Simulation summary

According to r²SCAN+rVV10, BeCdSn2P4 (I-4) has a calculated lowest direct bandgap of 1.19 eV. According to HSE06 hybrid DFT, PdS (No. 131) has a calculated lowest direct bandgap of 1.06 eV and a calculated band gap including spin-orbit coupling of 0.99 eV. In the lab, PdS (P42/m) shows an optical gap of 1.6 eV (at an unstated temperature) and a band gap of 1.6 eV. According to HSE06 hybrid DFT, MgInBr₃ (No. 194) has a calculated lowest direct bandgap of 4.23 eV. At the HSE06 hybrid DFT level, chalcopyrite MgGeAs₂ shows a calculated lowest direct bandgap of 1.51 eV. According to HSE06 hybrid DFT, KSnP (No. 186) has a calculated lowest direct bandgap of 1.53 eV. At the HSE06 hybrid DFT level, CaTiO₃ (No. 148) shows a calculated lowest direct bandgap of 5.47 eV, a mass density of 3.74 g/cc and an energy relative to competing phases of 34 meV per atom. Experimentally, CaTiO3 (Pnma) has a density of 4.02 g/cm³ (ceramic, fired body). Experimentally, CaTiO3 (orthorhombic perovskite, Pnma) has a smallest direct gap of 3.5 eV (Gamma-Gamma, approximate). At the HSE06 hybrid DFT level, AgMgInSe₃ (No. 8) shows a calculated lowest direct bandgap of 1.25 eV. At the HSE06+D3 level, BaZnCl₄ (No. 52) shows a calculated lowest direct bandgap of 6.27 eV, a mass density of 3.45 g/cc and an energy relative to competing phases of -10 meV per atom. At the r²SCANh level, defect zinc blende Si₃P₄ shows a calculated lowest direct bandgap of 1.17 eV, a mass density of 2.64 g/cc and an energy relative to competing phases of 33 meV per atom. According to HSE06 hybrid DFT, ZrVO₄ (No. 13) has a calculated lowest direct bandgap of 3.02 eV and a calculated band gap including spin-orbit coupling of 2.93 eV. At the HSE06 hybrid DFT level, N2O (Pnma) shows a calculated lowest direct bandgap of 7.64 eV. At the r²SCANh level, Be₂SnGeSb₄ (No. 82) shows a calculated lowest direct bandgap of 0.90 eV, a mass density of 5.44 g/cc and an energy relative to competing phases of 13 meV per atom.